Simulation summary

Calculations on Cd on the S site (site 3 of 3) in HfS3 (P21/m) (1 of 24 replaced) with HSE06+D3(BJ) (remark: doubtful: a missing or small moment may come from starting with too little spin, or none) yield a computed energy of the lowest unoccupied state relative to the highest occupied state of 0.000 eV, a M_tot per cell of 0.000 μ_B and a highest spin moment of any atom of 0.000 μ_B.
With DFT-HSE06, we obtain for Ti6Cu4In5Pb (Amm2) a volume of 17.4 Å3/atom.
With DFT-r2SCAN, we obtain for a (0001) thin film of Pt2In3 (t ≈ 11 Å, outermost In atoms replaced with Zn) an electronic DOS in a window of about ±0.2 eV centered on the Fermi energy of 0.390 states/eV per atom.
With PET-OMat-S (machine-learned potential), we obtain for a neutral Cd-site vacancy (site 2 of 7) in Cd7HgSe7Te (Cm) (32-atom supercell, referenced to the pure elements) a formation enthalpy of 3.01 eV.
Calculations on a neutral P-on-As antisite in InAl3P3As (Pmm2) (64-atom cell, from the pure elements) with DFT (LDA) (remark: doubtful: it includes the strain energy of another functional's geometry) yield a formation enthalpy of -0.21 eV.
With TM, we obtain for Ti4AuAg (P4/mmm) an electronic DOS in a window of about ±0.4 eV centered on the Fermi energy of 0.731 states/eV per atom.
With DFT-PBEsol, we obtain for the (11-20) surface of HfAuAl (P-6m2) (6.6 Å film) a work function Φ of 4.55 eV.
With HLE17, we obtain for a neutral Pt vacancy in HfPtS2Se2 (P3m1) (24-atom cell) a computed largest eigenvalue gap in the neighborhood of the Fermi level of 0.411 eV and a computed energy of the lowest unoccupied state relative to the highest occupied state of 0.411 eV.
With r2SCAN+SOC, we obtain for Pd on the Ru site in Ti2WRu (P4/mmm) (25% Pd doping) an electronic DOS in a window of about ±0.4 eV centered on the Fermi energy of 0.757 states/eV per atom.
Calculations on the (110) surface of Ti3Mo2Pt (P4/mmm) (6.7 Å film) with r2SCAN+SOC yield an electronic DOS in a window of about ±0.2 eV centered on the Fermi energy of 1.155 states/eV per atom.
With r2SCAN+rVV10, we obtain for MgHf2S4 (C2/m) an electronic DOS in a window of about ±0.2 eV centered on the Fermi energy of 0.377 states/eV per atom.
With SCAN, we obtain for Sb on the Te site (site 1 of 2) in Pb5SSe2Te2 (Fmm2) (1 of 6 replaced) (remark: doubtful: it includes the strain energy of another functional's geometry) a substitution energy E_sub of 1.10 eV.
Calculations on the (100) surface of Pt2GeSi (Pmma) (9.8 Å film) with SevenNet-l3i5 (machine-learned potential) yield a surface energy γ of 0.69 J m-2.
With DD-r2SCANH, we obtain for MnS2O6F2 (P-3) a computed largest eigenvalue gap in the neighborhood of the Fermi level of 9.080 eV, a computed energy of the lowest unoccupied state relative to the highest occupied state of 9.080 eV and a highest spin moment of any atom of 4.680 μ_B.
With DFT-PBEsol, we obtain for a neutral O-site vacancy in AuO (C2/c) (calculated in a cell of 32 atoms) an electronic DOS in a window of about ±0.4 eV centered on the Fermi energy of 0.228 states/eV per atom.
Calculations on a neutral Cd-site vacancy (site 5 of 5) in MgCd5Se2Te4 (P3m1) (36-atom supercell, referenced to the pure elements) with PET-OMat-S (machine-learned potential) yield a formation enthalpy of 2.86 eV.
With DFT-r2SCAN, we obtain for N on the O site (site 1 of 3) in melilite-type Sr2CuSi2O7 (7.14% N doping) a M_tot per cell of 3 μ_B and a highest spin moment of any atom of 0.742 μ_B.
With DFT-HSE06, we obtain for a (010) thin film of Nb5Ni (roughly 13 Å in thickness, a {110} face of the cubic parent, outermost niobium substituted with tantalum) a computed E_g of 0.00 eV.
With mBEEF, we obtain for the (11-20) surface of Ge2Te3 (R-3m) (4.1 Å film) (remark: doubtful: it includes the strain energy of another functional's geometry) a surface energy γ of 0.18 J m-2.
With r2SCAN+rVV10, we obtain for a neutral Ga-site vacancy (site 2 of 2) in CrGa2AlO6 (R3) (40-atom supercell, referenced to the pure elements) a formation enthalpy of 6.22 eV.
With evGW0@r2SCAN, we obtain for Li2NbVSe4 (P-6m2) a computed largest eigenvalue gap in the neighborhood of the Fermi level of 0.782 eV and a computed energy of the lowest unoccupied state relative to the highest occupied state of 0.782 eV.
Calculations on a neutral Y-site vacancy (8-fold site) in Y3RhZn2 (P4/mmm) (24-atom supercell, referenced to the pure elements) with MACE-MPA-0 (machine-learned potential) yield a formation enthalpy of 2.10 eV.
With DFT-PBEsol, we obtain for alpha-BiB3O6 (C2) a mean electronic dielectric constant ε_∞ of 3.496 and a directionally averaged long-wavelength refractive index of 1.870. When it is measured, the electronic permittivity is 2.9 (monoclinic, single crystal, along b, 300 K, polarized IR reflectivity) and the refractive index is 1.8111 (at 589 nm, middle principal value).
With DFT-r2SCAN, we obtain for Cr on the Mo site in Ba2NbMoO6 (Fm-3m) (1 of 4 replaced) an electronic DOS in a window of about ±0.4 eV centered on the Fermi energy of 0.109 states/eV per atom, a degree of spin polarisation around E_F of 20.59 %, a M_tot per cell of 11.73 μ_B and a highest spin moment of any atom of 2.579 μ_B.